Calculated properties

Al1 Cs2 F6 Na1 [Fm-3m, no. 225], temperature: 300
functional: self-consistent phonons (a learned potential corrected by PBEsol, on DFT's structure as the potential relaxed it when warm)
lowest static phonon frequency in the superlattice at 300 K (SCPH, PBEsol-corrected potential): 37 cm-1
static frequency of the softest cell-doubling phonon at 300 K (SCPH, PBEsol-corrected potential): 48 cm-1
static frequency ω of the lowest-lying q = 0 optical phonon at T = 300 K by SCPH on a PBEsol-corrected potential: 79 cm-1
SCPH anharmonicity parameter σ at 300 K with a PBEsol-corrected interatomic potential: 0.28
SCPH volume V at T = 300 K using an interatomic potential corrected to PBEsol: 16.26 A^3/atom
phonon free energy Fph (300 K, SCPH, PBEsol-corrected machine-learning force field): -2.5 meV atom⁻¹
observed: Al1 Cs2 F6 Na1 (R-3m): volume = 16.46 Å³/atom (diffraction)